DFT results

- MgSnAsP [I2<sub>1</sub>2<sub>1</sub>2<sub>1</sub>, #24]: r²SCAN+D3(BJ) mean electron mass 0.13 m_e
- Hf3CuZn2 [P4/mmm]: MACE-MPA-0 (machine-learned potential) bulk modulus 111 GPa
- GaAl6Sb7 [I-4m2]: GGA-PBEsol hole mass (harmonic mean over directions) 0.175 m_e, shear modulus (Hill average) 29.37 GPa, Young's modulus (Hill average) 74.47 GPa, elastic constant C11 98.40 GPa, elastic constant C12 22.67 GPa
- HfV<sub>3</sub>N<sub>2</sub> [Amm2, #38]: GGA-PBEsol density of states within about 0.2 eV of the Fermi level 0.850 states/eV per atom
- BeHgGe<sub>2</sub>As<sub>4</sub> [I-42m, #121]: GGA-PBEsol volume 22 Å³/atom
- Li<sub>2</sub>TeIBr<sub>5</sub> [Cm, #8], -2% uniaxial strain along [100]: MS0 computed band gap 2.4 eV
- Al5As2P3 [R3m], +1.5% biaxial strain in the (0001) plane: GFN1-xTB (tight binding) volume 22 Å³/atom
- Cd<sub>3</sub>Pt<sub>4</sub>Ag [I4/mmm, #139]: GGA-PBEsol elastic constant C33 217.5 GPa, elastic constant C44 75.04 GPa, Poisson's ratio (Hill average) 0.356, longitudinal speed of sound in a polycrystal 4.004 km/s, transverse speed of sound in a polycrystal 1.893 km/s, elastic Debye temperature 249.6 K
- Rh<sub>4</sub>AgLi [Pmmm, #47], +2.4% shear strain between [010] and [001]: revTPSS computed band gap 0.0 eV
- Li<sub>2</sub>TaBiO<sub>6</sub> [R3, #146]: DFT-LDA computed band gap 1.3 eV
- TiAu4 [I4/m]: PBEsol+DMFT largest lasting moment of a d shell in the paramagnet 0.331 μB, largest instantaneous moment of a d shell 1.684 μB, mass enhancement of the quasiparticles 1.279
- HfSiO<sub>4</sub> [I-4m2, #119]: r²SCAN volume 11 Å³/atom; vs lab value: HfSiO4 (I41/amd): volume = 10.73 Å³/atom (diffraction)
- Na<sub>8</sub>Se<sub>3</sub>S [Pm-3m, #221]: r²SCAN density 2.502 g/cm³, mean distance to the nearest neighbour 2.871 Å, lattice constant a 6.699 Å, mean distance from Se to its 8 nearest neighbours 2.916 Å, mean distance from S to its 8 nearest neighbours 2.856 Å
- Mg<sub>3</sub>N<sub>2</sub> [P-3m1, #164]: optB88-vdW computed smallest direct gap 1.579 eV; vs lab value: Mg3N2 (Ia-3): band gap = 2.8 eV
- Ti3N [Cmmm]: GGA-PBEsol phonon-limited resistivity at 300 K 29 μΩ cm
- BaPdSnSi2 [I4mm]: r²SCAN density of states within about 0.2 eV of the Fermi level 0.348 states/eV per atom
- TiTaWAl [Pmmm, #47]: r²SCAN+SOC density of states within about 0.2 eV of the Fermi level 0.804 states/eV per atom, mean Fermi velocity 2.874 10⁵ m/s
- 2H-WSe<sub>2</sub>, +1% uniaxial strain along [11-20]: DFT-LDA computed band gap 0.9 eV; vs lab value: unstrained WSe2 (layer-type, P63/mmc): band gap = 1.2 eV
- Sc<sub>2</sub>GeTe [P6<sub>3</sub>/mmc, #194], +3.6% uniaxial strain along [11-20]: r²SCAN (remark: without LO-TO splitting) top optical phonon 266 cm-1
- LiScAuGa [F-43m]: GGA-PBEsol (remark: without LO-TO splitting) top optical phonon 366 cm-1
- MnGeAl [P4/nmm, #129], on the lattice of MnCoAl: HSE12 density of states within about 0.2 eV of the Fermi level 0.247 states/eV per atom
- Mg2Sc2Cd3Zn [P-4m2]: r²SCAN volume 20 Å³/atom
- MgCd<sub>3</sub>SeTe<sub>3</sub> [Pmm2, #25], -1% uniaxial strain along [010]: r²SCAN lowest optical phonon at the zone centre (negative if imaginary) 32.15 cm⁻¹, mean electronic relative permittivity 6.597, long-wavelength refractive index (mean over directions) 2.568
- Y<sub>2</sub>AlInI<sub>8</sub> [P-1, #2]: r²SCAN+rVV10 volume 41 Å³/atom